DFT results

CO2 (Pnma, #62), at 1 gigapascals; r²SCAN+D3(BJ)-ATM; mean atomic volume: 13.0 Å³/atom; vs experimental value: CO2 (Pa-3) at ambient pressure: volume = 14.82 Å³/atom (150 K, diffraction)
V-Ir-Ni compound VIr2Ni2 (C2/m, #12); r2SCAN; mean atomic volume: 12.5 Å³/atom